{"formula": "monoclinic HfPtS4", "sg": "P2/m, #10", "case": "atomically thin sheet, 3 layers thick", "xc": "HSE06", "remark": "doubtful: the cells may differ in a second way, such as a distortion that only some of them made, so their differences needn't come from the stated change", "computed Eg [eV]": 1.54}
{"formula": "rhombohedral ordered In0.5Ga0.5S", "sg": "R3m, #160", "xc": "HSE06@PBE", "computed Eg [eV]": 1.64}
{"formula": "Ca2PbTiO6", "sg": "I4/m", "xc": "LDA+U", "computed Eg [eV]": 1.43}
{"formula": "gamma-F2Sn (001)", "sg": "P4_12_12, #92", "case": "film thickness 6.2 Å", "xc": "HSE06", "remark": "doubtful: the step to a band edge, which was taken from another method's bands, may not hold here", "computed Eg [eV]": 4.01}
{"formula": "orthorhombic AlAs2Ga2P (100)", "sg": "Imm2, #44", "case": "film thickness 8.0 Å", "xc": "revPBE", "computed Eg [eV]": 1.20}
{"formula": "FePtNi2", "sg": "Imma", "case": "(110) surface, 4.2 Å film", "xc": "PBEsol", "computed Eg [eV]": 0.00}
{"formula": "ZrSnSe4", "sg": "P2/m", "case": "sheet, 2 layers", "xc": "PBE", "computed Eg [eV]": 0.00}
{"formula": "hexagonal MoSeTe", "sg": "P6_3mc, #186", "case": "atomically thin sheet, 2 layers thick", "xc": "HSE06@PBE", "computed Eg [eV]": 1.24}
{"formula": "FeNiCl4", "sg": "C2/m", "case": "sheet, 1 layer", "xc": "rev-vdW-DF2", "computed Eg [eV]": 0.00}
{"formula": "LuSi2TaO8", "sg": "I-4m2", "xc": "r2SCAN", "computed Eg [eV]": 3.92}
{"formula": "4H-S2Sn", "case": "atomically thin sheet, 3 layers thick", "measured": "bulk S2Sn (4-layer polytype, P63mc): band gap = 2.22 eV (optical absorption)", "xc": "HSE06@PBE", "computed Eg [eV]": 2.12}
{"formula": "rhombohedral Bi2STe2", "sg": "R-3m, #166", "case": "atomically thin sheet, 2 layers thick", "measured": "bulk Bi2STe2 (R-3m): band gap = 0.22 eV (polycrystal, from the Seebeck coefficient against temperature)", "xc": "r2SCAN+rVV10", "computed Eg [eV]": 0.77}
{"formula": "trigonal CO2", "sg": "P3_121, #152", "xc": "PBEsol", "computed Eg [eV]": 6.13}
{"formula": "Mo2W", "case": "(001)-oriented film, ~13 Å slab cut parallel to {110} of the cubic parent structure, with Ru occupying the outermost Mo sites", "xc": "PBEsol", "computed Eg [eV]": 0.00}
{"formula": "1T-HfS2", "case": "atomically thin sheet, 3 layers thick", "measured": "bulk HfS2 (1T layered, P-3m1): band gap = 2.0 eV", "xc": "HSE06", "computed Eg [eV]": 1.91}
{"formula": "monoclinic O4WZn (001)", "case": "film thickness 5.0 Å", "xc": "HSE06", "computed Eg [eV]": 5.46}
{"formula": "tetragonal O4PSc (100)", "sg": "I-4, #82", "case": "film thickness 11.4 Å", "measured": "bulk O4PSc (I41/amd): optical gap = 7.5 eV (powder, exciton peak in VUV luminescence excitation spectrum)", "xc": "PBE", "computed Eg [eV]": 2.76}
{"formula": "tetragonal AuIn2 (100)", "sg": "P4/nmm, #129", "case": "film thickness 7.1 Å", "measured": "bulk AuIn2 (Fm-3m): band gap = 0 eV (a metal, no gap)", "xc": "PBE", "computed Eg [eV]": 0.00}
{"formula": "orthorhombic Cu2NiSn (001)", "sg": "Cmcm, #63", "case": "film thickness 6.5 Å", "xc": "PBE", "computed Eg [eV]": 0.00}
{"formula": "orthorhombic BrClIn2O2", "sg": "Pmm2, #25", "case": "atomically thin sheet, 2 layers thick", "xc": "HSE06@PBE", "computed Eg [eV]": 3.14}
{"formula": "tetragonal ordered Sn0.5Ge0.5S2", "sg": "I4_1/a, #88", "xc": "HSE06@PBE", "computed Eg [eV]": 1.98}
{"formula": "monoclinic HfSe5TeZr2", "sg": "Cm, #8", "case": "atomically thin sheet, 2 layers thick", "xc": "PBE+D3(BJ)", "computed Eg [eV]": 0.00}
{"formula": "orthorhombic CsI3 (001)", "sg": "Pnma, #62", "case": "film thickness 15.1 Å", "measured": "bulk CsI3 (Pnma): band gap = 1.79 eV (single crystal)", "xc": "HSE06@PBE", "computed Eg [eV]": 2.77}
{"formula": "orthorhombic Ge2HfPt", "sg": "Pmn2_1, #31", "xc": "PW91", "computed Eg [eV]": 0.00}
{"formula": "beta-N4Si3", "measured": "N4Si3 (amorphous): band gap = 5.0 eV (298 K)", "xc": "LDA", "computed Eg [eV]": 4.01}
{"formula": "PtSSe", "case": "atomically thin sheet", "xc": "HSE06", "computed Eg [eV]": 2.30}
{"formula": "L12 AlFe3", "sg": "Pm-3m", "case": "(111) surface, 10.4 Å film", "measured": "bulk AlFe3 (Fm-3m): band gap = 0 eV (metallic, no gap)", "xc": "r2SCAN+rVV10", "computed Eg [eV]": 0.00}
{"formula": "monoclinic MgPb4S4Se2Sn", "sg": "Pm, #6", "xc": "GLLB-SC", "computed Eg [eV]": 0.65}
{"formula": "tetragonal ordered PbTe0.5S0.5", "sg": "P4/mmm, #123", "xc": "TPSS", "computed Eg [eV]": 0.19}
{"formula": "tetragonal B2NbO8Ta", "sg": "I-4m2, #119", "xc": "HSEsol", "computed Eg [eV]": 4.50}
{"formula": "ordered Sn0.75Ge0.25S", "case": "atomically thin sheet", "xc": "rSCAN", "remark": "doubtful: it relaxed to a cell whose proportions differ from the given one's by over 8%", "computed Eg [eV]": 1.85}
{"formula": "rutile WO2", "sg": "P42/mnm", "case": "(001) surface, 5.4 Å film", "xc": "PBEsol", "computed Eg [eV]": 0.00}